Formula	Space group	System	Functional	Remark	Result	experiment
HfTi3O8	Cm	-2% biaxial strain in the (100) plane	GGA-PBEsol	-	lattice constant a 12.47 Å; lattice constant b 3.755 Å; lattice constant c 8.548 Å; density 5.082 g/cm³; mean distance to the nearest neighbour 1.842 Å; shortest distance from Ti to its first shell of neighbours 1.726 Å	-
B4NPSb2	R3m	at 1 GPa	r²SCAN	-	lattice constant a 3.389 Å; lattice constant c 32.69 Å; density 5.083 g/cm³; mean distance to the nearest neighbour 1.925 Å; mean distance from the B site to its first shell of neighbours 2.053 Å	-
TiFeO₄	C222, No. 21	[110] axis strained uniaxially by +1.5%	GGA-PBEsol	-	lattice constant a 5.191 Å; lattice constant b 9.433 Å; lattice constant c 5.295 Å; density 4.296 g/cm³; mean distance to the nearest neighbour 1.887 Å; shortest distance from Ti to its first shell of neighbours 1.916 Å	-
GaBN2	P-62m	at 1 GPa	r²SCAN+rVV10	-	lattice constant a 4.923 Å; lattice constant c 6.266 Å; density 4.112 g/cm³; mean distance to the nearest neighbour 1.558 Å; shortest distance from Ga to its first shell of neighbours 1.771 Å; longest distance from Ga to its first shell of neighbours 1.911 Å	-
Bi-IV	-	biaxial ε_∥ = +0.5%, (001) plane	GGA-PBE	-	lattice constant a 11.62 Å; lattice constant b 6.836 Å; lattice constant c 6.610 Å; density 10.57 g/cm³; mean distance to the nearest neighbour 3.325 Å; shortest distance from Bi to its first shell of neighbours 3.304 Å	Bi (Cmce): a = 4.53, c = 4.87 Å (film, 1 layer, 295 K, STM, on the paper's own axes); unstrained Bi (rhombohedral, R-3m): density 9.8 g/cm³ (298 K)
In₃AlP₃Sb	Amm2, No. 38	-	GGA-PBE	-	lattice constant a 3.892 Å; lattice constant b 11.12 Å; lattice constant c 8.153 Å; density 5.518 g/cm³; mean distance to the nearest neighbour 2.656 Å	-
LiBaBi	P6̄m2, No. 187	-	GGA-PBEsol	-	lattice constant a 4.857 Å; lattice constant c 4.787 Å; density 5.998 g/cm³; mean distance to the nearest neighbour 3.098 Å	-
β-tin-type InSb	I-4m2	-1% biaxial strain in the (001) plane	r²SCAN	-	lattice constant a 5.794 Å; lattice constant c 3.246 Å; density 7.210 g/cm³; mean distance to the nearest neighbour 3.009 Å; shortest distance from Sb to its first shell of neighbours 3.009 Å; longest distance from Sb to its first shell of neighbours 3.246 Å	unstrained InSb (zinc blende, F-43m): density 5.789 g/cm³
Ba₂LaTaO₆	R3̄, No. 148	[0001] axis strained uniaxially by -2.25%	GGA-PBE	-	lattice constant a 6.238 Å; lattice constant c 14.61 Å; density 6.988 g/cm³; mean distance to the nearest neighbour 2.203 Å; shortest distance from O to its first shell of neighbours 2.018 Å; longest distance from O to its first shell of neighbours 2.018 Å	-
Ga2TeSe	R3m	-	PBE+D3(BJ)	-	lattice constant a 3.939 Å; lattice constant c 24.30 Å; density 5.279 g/cm³; mean distance to the nearest neighbour 2.517 Å; shortest distance from Se to its first shell of neighbours 2.533 Å; longest distance from Se to its first shell of neighbours 2.533 Å	-
TaNbN₂	P3m1, No. 156	-	r²SCAN	-	lattice constant a 3.157 Å; lattice constant c 18.16 Å; density 9.595 g/cm³; mean distance to the nearest neighbour 1.972 Å; shortest distance from N to its first shell of neighbours 1.958 Å; longest distance from N to its first shell of neighbours 2.122 Å	-
Cd₂Zn₂S₃Se	R3m, No. 160	[0001] axis strained uniaxially by -1.5%	r²SCAN	-	lattice constant a 4.023 Å; lattice constant c 78.88 Å; density 4.782 g/cm³; mean distance to the nearest neighbour 2.422 Å; shortest distance from Cd to its first shell of neighbours 2.504 Å; longest distance from Cd to its first shell of neighbours 2.604 Å	-
P₂Se₅	Fdd2, No. 43	biaxial ε_∥ = +2.4%, (100) plane	GGA-PBEsol	-	lattice constant a 9.988 Å; lattice constant b 23.00 Å; lattice constant c 7.049 Å; density 3.748 g/cm³; mean distance to the nearest neighbour 2.169 Å; shortest distance from Se to its first shell of neighbours 2.071 Å	-
CuAgAl₂Se₄	I4̄, No. 82	biaxial ε_∥ = +2%, (001) plane	GGA-PBEsol	-	lattice constant a 5.836 Å; lattice constant c 10.80 Å; density 4.886 g/cm³; mean distance to the nearest neighbour 2.440 Å; shortest distance from Cu to its first shell of neighbours 2.433 Å; longest distance from Cu to its first shell of neighbours 2.433 Å	-
Gd₃Fe₁₁B₄	P6/mmm, No. 191	-	PBE+U	-	lattice constant a 5.086 Å; lattice constant c 10.08 Å	-
CsRbGa₆	Cm, No. 8	-	GGA-PBEsol	-	lattice constant a 16.33 Å; lattice constant b 6.337 Å; lattice constant c 12.68 Å; density 5.247 g/cm³; mean distance to the nearest neighbour 2.816 Å; β of the conventional cell 112.8 °	-
InSn	Cmme	-3% biaxial strain in the (100) plane	GGA-PBE	-	lattice constant a 4.797 Å; lattice constant b 4.498 Å; lattice constant c 10.24 Å; density 7.021 g/cm³; mean distance to the nearest neighbour 3.288 Å; shortest distance from In to its first shell of neighbours 3.288 Å	-
Pb₂ZrTiO₆	P4mm, No. 99	-	GGA-PBEsol	-	lattice constant a 5.634 Å; lattice constant c 4.264 Å; density 7.968 g/cm³; mean distance to the nearest neighbour 2.038 Å; shortest distance from Ti to its first shell of neighbours 1.759 Å; longest distance from Ti to its first shell of neighbours 1.964 Å	-
PbBi₂SnO₆	R32, No. 155	under 5 GPa pressure	GGA-PBEsol	-	lattice constant a 6.059 Å; lattice constant c 14.75 Å; density 8.923 g/cm³; mean distance to the nearest neighbour 2.122 Å; shortest distance from Bi to its first shell of neighbours 2.221 Å; longest distance from Bi to its first shell of neighbours 2.415 Å	-
InGa3Sb4	P-43m	-0.75% biaxial strain in the (111) plane	GGA-PBE	-	lattice constant a 6.291 Å; density 5.410 g/cm³; mean distance to the nearest neighbour 2.708 Å; shortest distance from In to its first shell of neighbours 2.808 Å; longest distance from In to its first shell of neighbours 2.815 Å; strain normal to the (111) plane 0.422 %	-
FePd	R3̄m, No. 166	biaxial ε_∥ = -3%, (101̄0) plane	GGA-PBE	-	lattice constant a 2.775 Å; lattice constant c 12.66 Å; density 9.890 g/cm³; mean distance to the nearest neighbour 2.631 Å; shortest distance from Fe to its first shell of neighbours 2.631 Å; longest distance from Fe to its first shell of neighbours 2.775 Å	-
VNbO₄	Pc, No. 7	biaxial ε_∥ = +1.6%, (001) plane	GGA-PBEsol	-	lattice constant a 5.623 Å; lattice constant b 4.775 Å; lattice constant c 5.494 Å; density 5.218 g/cm³; mean distance to the nearest neighbour 1.933 Å; shortest distance from Nb to its first shell of neighbours 1.918 Å	-
c-BN	-	biaxial ε_∥ = -1.5%, (111) plane	GGA-PBEsol	-	lattice constant a 3.574 Å; density 3.610 g/cm³; mean distance to the nearest neighbour 1.543 Å; shortest distance from N to its first shell of neighbours 1.543 Å; longest distance from N to its first shell of neighbours 1.563 Å; strain normal to the (111) plane 0.249 %	BN (zinc blende, F-43m): a = 3.615 Å (high-pressure form); unstrained BN (cubic, F-43m): density 3.48 g/cm³ (theoretical full density)
Pb₂BiVO₆	P4/mmm, No. 123	-	GGA-PBEsol	not the ground state	lattice constant a 4.159 Å; lattice constant c 8.118 Å; density 9.108 g/cm³; mean distance to the nearest neighbour 2.118 Å; shortest distance from Bi to its first shell of neighbours 2.080 Å; longest distance from Bi to its first shell of neighbours 2.268 Å	-
TaMo2ReS8	Pmm2	-1% biaxial strain in the (010) plane	PBE+D3(BJ)	-	lattice constant a 3.132 Å; lattice constant b 12.15 Å; lattice constant c 5.423 Å; density 6.563 g/cm³; mean distance to the nearest neighbour 2.394 Å; shortest distance from S to its first shell of neighbours 2.387 Å	-
SnSi₃	Fmm2, No. 42	-	GGA-PBEsol	-	lattice constant a 4.021 Å; lattice constant b 9.614 Å; lattice constant c 10.16 Å; density 3.432 g/cm³; mean distance to the nearest neighbour 2.416 Å; shortest distance from Sn to its first shell of neighbours 2.548 Å	-
ZrTi4N5	R-3m	-	LDA	-	lattice constant a 3.003 Å; lattice constant c 36.82 Å; density 6.111 g/cm³; mean distance to the nearest neighbour 2.110 Å; shortest distance from Ti to its first shell of neighbours 2.091 Å; longest distance from Ti to its first shell of neighbours 2.107 Å	-
NaBiS₂	R3̄m, No. 166	biaxial ε_∥ = +1.5%, (0001) plane	GGA-PBEsol	-	lattice constant a 4.073 Å; lattice constant c 19.90 Å; density 5.161 g/cm³; mean distance to the nearest neighbour 2.855 Å; shortest distance from Na to its first shell of neighbours 2.924 Å; longest distance from Na to its first shell of neighbours 2.924 Å	-
NbWS₃Te	P3m1, No. 156	biaxial ε_∥ = +3%, (0001) plane	PBE+D3(BJ)	-	lattice constant a 3.324 Å; lattice constant c 12.51 Å; density 6.943 g/cm³; mean distance to the nearest neighbour 2.498 Å; shortest distance from Te to its first shell of neighbours 2.791 Å; longest distance from Te to its first shell of neighbours 2.791 Å	-
Au₂CuSn₃	C2/m, No. 12	-	GGA-PBEsol	-	lattice constant a 22.16 Å; lattice constant b 4.262 Å; lattice constant c 5.364 Å; density 10.67 g/cm³; mean distance to the nearest neighbour 2.704 Å; β of the conventional cell 90.38 °	-
NbWMo₂S₈	Pmm2, No. 25	biaxial ε_∥ = -2%, (010) plane	r²SCAN+D3(BJ)	-	lattice constant a 3.146 Å; lattice constant b 12.28 Å; lattice constant c 5.459 Å; density 5.707 g/cm³; mean distance to the nearest neighbour 2.397 Å; shortest distance from S to its first shell of neighbours 2.389 Å	-
HfNiSi₂	Pmn2₁, No. 31	-	GGA-PBEsol	-	lattice constant a 3.831 Å; lattice constant b 5.615 Å; lattice constant c 5.128 Å; density 8.833 g/cm³; mean distance to the nearest neighbour 2.436 Å; shortest distance from Ni to its first shell of neighbours 2.347 Å	-